Simulation summary

[r2SCAN+SOC] tetragonal Co2 Mg1 Mn1 (P4/mmm), biaxially strained by -2.25% in the (001) plane: net moment = 1.00 μB per atom
[LDA] CdI2-type VI2 (P-3m1), +3% uniaxial strain along [1-100], other dimensions held: net moment = 1.00 μB per atom
[HISS] hexagonal As1 Ce1 Pd1 (P63/mmc): net moment = 0.34 μB per atom
[MS-B86bl] cubic MnTiF6 (manganese hexafluorotitanate) (Fm-3m), under uniaxial strain of -1% in the [111] direction: net moment = 0.62 μB per atom
[SCAN+rVV10] tetragonal Fe2 Ge1 Mn4 Si1 (P-4m2), at 16 GPa (remark: doubtful): net moment = 0.50 μB per atom
[PBEsol+SOC] BaVNiAs2 (I-4m2): net moment = 0.21 μB per atom
[optB86b-vdW] cubic Co2 Fe1 Ga1 (Fm-3m), biaxially strained by +2.4% in the (001) plane: net moment = 1.25 μB per atom [expt.: unstrained Co2 Fe1 Ga1 (Fm-3m): saturation moment per atom = 1.292 μB]
[HSE] orthorhombic Pt3 V1 (Fmmm): net moment = 0.30 μB per atom [expt.: Pt3 V1 (Cu3Au type, Pm-3m): saturation moment per atom = 0.0253 μB (atomically ordered)]
[LAK] hexagonal Au1 Cr1 O2 (P63/mmc) (remark: not the ground state): net moment = 0.75 μB per atom
[r2SCAN+SOC] tetragonal Br2 Cl4 Mo1 Rb2 (I4/mmm), using the Cs2MoCl4Br2 cell parameters: net moment = 0.22 μB per atom
[SCAN+rVV10] tetragonal Co2 Ga1 Li1 Se4 (I-42m): net moment = 0.00 μB per atom
[WC] MnZn3Te4 (P-42m): net moment = 0.00 μB per atom
[HSE] cubic CrGe (chromium monogermanide) (P213), biaxially strained by +1.5% in the (001) plane: net moment = 1.77 μB per atom
[WC] Mo3Co2Ni (P-6m2): net moment = 0.14 μB per atom
[r2SCAN+SOC] L21 MnCo2Al, biaxially strained by -0.8% in the (001) plane: net moment = 1.03 μB per atom [expt.: unstrained MnCo2Al (Fm-3m): saturation moment per atom = 1.01 μB (bulk)]
[LDA (VWN)] antiperovskite Fe3PtN: net moment = 1.56 μB per atom [expt.: saturation moment per atom = 1.55 μB]
[HSE] monoclinic Mn1 S4 Sn1 (P2/m), [010], [001] shear strain component = +4.5%: net moment = 0.50 μB per atom
[GGA-PBEsol] rhombohedral Au1 Ca2 Co3 (R-3m), biaxially strained by -1% in the (10-10) plane: net moment = 0.59 μB per atom
[LC-ωPBE] tetragonal O6 Ru1 Ta1 V1 (P42nm) (remark: doubtful): net moment = 0.00 μB per atom
[vdW-DF] tetragonal molybdenum dioxide, [110], [001] shear strain component = +2.4% (remark: doubtful: the run may have ended in a false, metastable or unconverged electronic or spin state): net moment = 0.00 μB per atom
[HISS] tetragonal Al2 Eu1 Ni1 Zn1 (I4mm): net moment = 1.44 μB per atom
[LDA] monoclinic Ca1 Fe1 O1 S1 (P21), biaxially strained by -1.2% in the (100) plane: net moment = 0.00 μB per atom
[GGA-PBEsol] Zr2VCr (R-3m): net moment = 0.37 μB per atom
[GGA-PBEsol] cubic In1 Mn1 Pd2 (Fm-3m): net moment = 1.04 μB per atom
[HSE] orthorhombic Hf2 N4 Ti1 V1 (Pmm2): net moment = 0.22 μB per atom
[r²SCAN] rhombohedral B2 Fe1 O6 Tl1 (R-3) (remark: not the ground state): net moment = 0.50 μB per atom
[r2SCAN+SOC] cubic F6 Ti1 Y1 (Fm-3m): net moment = 0.12 μB per atom
[B3LYP] ilmenite nickel titanate, under uniaxial strain of -0.5% in the [0001] direction (remark: not the ground state): net moment = 0.40 μB per atom [expt.: unstrained NiTiO3 (R-3): saturation moment per atom = 0.446 μB (in a saturating field, 1.5 K, pulsed-field magnetisation)]
[WC] rhombohedral Cr1 Ru2 Si1 (R-3m): net moment = 0.00 μB per atom
[vdW-DF2] beta-Co2As2O7 (C2/m), at 15 GPa (remark: doubtful: the cell isn't fully relaxed): net moment = 0.55 μB per atom
[r²SCAN] tetragonal Al3 Mn2 Ni1 (P4/mmm): net moment = 0.89 μB per atom
[HSE] monoclinic Cr1 Cu1 Te4 (P2/m), biaxially strained by -1.5% in the (100) plane: net moment = 0.50 μB per atom